Computed values

formula	space group	system	method	remark	result	measured
zircon-type TmVO4	-	-	r²SCAN	-	density ρ 6.15 g/cm³; E_hull (compound itself excluded from the hull) -151 meV per atom	-
rhombohedral La4Rh2Br3	#166	-	r2SCAN+D4	-	density ρ 6.06 g/cm³; E_hull (compound itself excluded from the hull) 35 meV per atom; DOS at EF 0.56 per eV per atom	-
tetragonal ZnGa2GeN4	#121	temperature: 300, mass of: Zn, mass: 24.3	Boltzmann equation in r2SCAN, with Zn's mass set to 24.3	-	share of κ_lat due to interband phonon tunnelling at 300 K (r2SCAN, Boltzmann equation, mass substitution on one element) 0.14 %; four-phonon scattering fraction for heat-carrying modes at 300 K from the Boltzmann transport equation with r2SCAN and an altered atomic mass for one element 2.6 %; mean free path above which phonons carry half of the heat at 300 K (Boltzmann transport equation, r²SCAN, altered mass for one element) 394.5 nm; a-axis lattice thermal conductivity κ_lat at 300 K with mass substitution on one element (r2SCAN, phonon BTE) 94.91 W/mK; κL along b at 300 K (r2SCAN, phonon BTE, modified mass for one element) 94.91 W/mK; lattice thermal conductivity along the c axis at 300 K (BTE, r2SCAN, one element's mass modified) 103.06 W/mK	-
trigonal BiGaTeO6	#149	-	PBE0	-	volume 13 Å3/atom	-
CaCu(SeO3)2	C2/c	temperature: 300	HSE	-	four-phonon scattering fraction for heat-carrying phonons at 300 K (BTE, HSE06) 9.2 %; phonon mean free path at 50% cumulative lattice thermal conductivity at 300 K (BTE, HSE06) 9.9 nm	-
anti-Ruddlesden-Popper Ca4Sb2O	I4/mmm	-	r²SCAN	-	magnetic moment per atom 0.0 μ_B/atom	-
TaTe3	Cmcm	-	rev-vdW-DF2	-	formation energy per atom -0.3 eV atom⁻¹	-
MgZnSi2Sb4	I-4	temperature: 300, mass of: Sb, mass: 31.0	Boltzmann equation in r2SCAN, with Sb's mass set to 31	-	share of κ_lat due to interband phonon tunnelling at 300 K (r2SCAN, Boltzmann equation, mass substitution on one element) 0.91 %; four-phonon scattering fraction for heat-carrying modes at 300 K from the Boltzmann transport equation with r2SCAN and an altered atomic mass for one element 8.6 %; mean free path above which phonons carry half of the heat at 300 K (Boltzmann transport equation, r²SCAN, altered mass for one element) 234.2 nm; a-axis lattice thermal conductivity κ_lat at 300 K with mass substitution on one element (r2SCAN, phonon BTE) 10.70 W/mK; κL along b at 300 K (r2SCAN, phonon BTE, modified mass for one element) 10.70 W/mK; lattice thermal conductivity along the c axis at 300 K (BTE, r2SCAN, one element's mass modified) 10.10 W/mK	-
Ba2HfO4	I4/mmm	-	r²SCAN	without LO-TO splitting	highest optical phonon frequency at Γ 544 1/cm	-
Ho2Pt2O7	Fd-3m	element: Ho	r2SCAN, harmonic	-	single-axis r.m.s. atomic displacement √⟨u²⟩ of Ho at T = 298 K (r2SCAN meta-GGA) 0.064 Å	-
tetragonal CdZn4Se5	#119	-	r2SCAN+rVV10	-	magnetic moment per atom 0.0 μ_B/atom	-
monoclinic BaPbSi2O6	#4	-	r²SCAN	-	high-frequency relative permittivity 3.16; lowest optical phonon frequency at Γ 39 1/cm; highest zone-centre phonon wavenumber with the longitudinal-optical (LO) correction 1075 1/cm	-
ScHfN2	P63/mmc	(10-11) surface	r²SCAN	-	work function 3.2 eV	-
3R-MoSe2	-	-	rev-vdW-DF2	-	formation energy per atom -0.7 eV atom⁻¹	MoSe2 (P63/mmc): formation enthalpy = -234.4 kJ/mol (298 K, fluorine combustion calorimetry)
Cd2BeTe3	Cmc21	temperature: 300, mass of: Cd, mass: 200.6	Boltzmann equation in r2SCAN, with Cd's mass set to 200.6	-	share of κ_lat due to interband phonon tunnelling at 300 K (r2SCAN, Boltzmann equation, mass substitution on one element) 1.50 %; four-phonon scattering fraction for heat-carrying modes at 300 K from the Boltzmann transport equation with r2SCAN and an altered atomic mass for one element 15.8 %; mean free path above which phonons carry half of the heat at 300 K (Boltzmann transport equation, r²SCAN, altered mass for one element) 210.3 nm; a-axis lattice thermal conductivity κ_lat at 300 K with mass substitution on one element (r2SCAN, phonon BTE) 3.21 W/mK; κL along b at 300 K (r2SCAN, phonon BTE, modified mass for one element) 3.31 W/mK; lattice thermal conductivity along the c axis at 300 K (BTE, r2SCAN, one element's mass modified) 3.52 W/mK	-
ZnFeF4	Cmmm	-	r2SCAN+U	-	formation energy per atom -2.6 eV atom⁻¹	-
pyrochlore La2Hf2O7	Fd-3m	-	HSEsol	-	static relative permittivity 24	La2Hf2O7 (pyrochlore, Fd-3m): static permittivity = 22 (298 K, approximate, 25 nm epitaxial film on Si(001), high frequency, C-V accumulation capacitance)
tetragonal HfSn2O4	#135	-	r2SCAN+rVV10	-	conduction-band density of states effective mass 0.58 m0; valence-band DOS effective mass 4.63 m0; minimum energy separation to the next conduction band for states near the CBM 0.64 eV; minimum directional electron effective mass 0.24 m0; heaviest principal electron mass 0.94 m0; energy separation between the CBM and the opposite-spin conduction band edge 0.00 eV	-
tetragonal ZrOTe	#129	-	HSE	-	magnetic moment per atom 0.0 μ_B/atom	-
monoclinic SrYPd	#14	-	r²SCAN	-	average interband ε2 from 800 to 2500 nm 32.1; ⟨σ_abs⟩/V over the 700–1350 nm band for a small sphere in H₂O 6.0 μm² per μm³; ⟨σ_abs⟩/V over the 400–700 nm band for a small sphere in H₂O 30.0 μm² per μm³	-
fluorite-type SrCl2	-	-	r²SCAN	-	volume 28 Å3/atom	volume = 28.23 Å³/atom (diffraction)
monoclinic Mg2CdSe3	#9	-	Boltzmann equation in r2SCAN	-	r2SCAN Boltzmann-transport lattice thermal conductivity anisotropy (highest/lowest direction) at 300 K 1.17; lattice thermal conductivity along the least conductive direction at 300 K (BTE, r2SCAN) 5.53 W/mK; mean fractional phonon linewidth at T = 300 K from r²SCAN Boltzmann transport calculations 0.95 %; κl,avg at T = 300 K (r²SCAN) 5.9 W/mK	-
orthorhombic HfZr7	#71	-	r²SCAN	-	shear elastic modulus 47 GPa; Young modulus 120 GPa	-
tetragonal ThOTe	#129	-	HSE	-	computed minimum vertical gap between the valence and conduction bands 1.42 eV; computed SOC-corrected band gap 1.05 eV; density ρ 8.51 g/cm³; E_hull (compound itself excluded from the hull) -81 meV per atom	optical gap = 1.45 eV (at an unstated temperature, by optical absorption, on a single crystal), density = 9.72 g/cm³ (PbFCl type, X-ray density, X-ray diffraction)
β-Y2Si2O7	C2/m	-	Boltzmann equation in the hybrid HSE06	-	κC/(κP + κC) at 300 K (phonon BTE, HSE06) 3.00 %; HSE06 Boltzmann-transport lattice thermal conductivity anisotropy (highest/lowest direction) at 300 K 1.59; min. principal κL (300 K, BTE, HSE06) 7.30 W/mK; mode-averaged relative phonon linewidth ⟨Γ/ω⟩ (HSE06 + BTE, 300 K) 1.58 %; orientationally averaged κph at T = 300 K from the BTE with HSE06 force constants 9.41 W/mK; average lattice thermal conductivity at 300 K for a grain size of 20 nm (HSE06) 3.81 W/mK	thermal conductivity = 6.3 W/(m K) (polycrystal, 295 K, steady-state thermoreflectance)
rhombohedral LaMg2Ni9	#166	-	r²SCAN	-	volume 13 Å3/atom	-
tetragonal Pd2InO4	#88	-	Boltzmann equation in r2SCAN	-	off-diagonal share of the lattice thermal conductivity at 300 K from r2SCAN Boltzmann transport 4.37 %; mean fractional phonon linewidth at T = 300 K from r²SCAN Boltzmann transport calculations 1.18 %	-
tetragonal CdInAlTe4	#82	temperature: 900, carriers: electrons, doping: 19	r²SCAN	-	electron mobility μe at 900 K along the second-highest-mobility axis (AMSET) 21 cm² V⁻¹ s⁻¹; polar optical phonon (POP) fraction of intrinsic electron scattering at 900 K 96 %; intrinsic electron–polar-phonon scattering rate at 900 K 178.0 per ps; electron drift mobility μ computed using AMSET at a carrier density of 10¹⁹ cm⁻³ and 900 K 14 cm² V⁻¹ s⁻¹; electrical conductivity σ calculated with AMSET for 10¹⁹ cm⁻³ electron doping at 900 K 23 S/cm; AMSET-calculated best-axis power factor (PF) at 900 K, maximized over electron concentration 19.1 μW/(cm K²)	-
tetragonal HoMn2Ge2	#139	-	r2SCAN, from the Fermi surface	-	average plasma frequency 1.74 eV	-
(0001) hexagonal Ti4SnN3 surface	#194	-	r²SCAN	-	specific surface energy 1.4 J m⁻²	-
orthorhombic Rh2GeAs	#26	-	r2SCAN+rVV10	-	computed band gap 0.0 eV	-
Sn5SbTe4	I4/mmm	-	r2SCAN, from the optical spectrum	-	plasma frequency of the Drude term 3.11 eV	-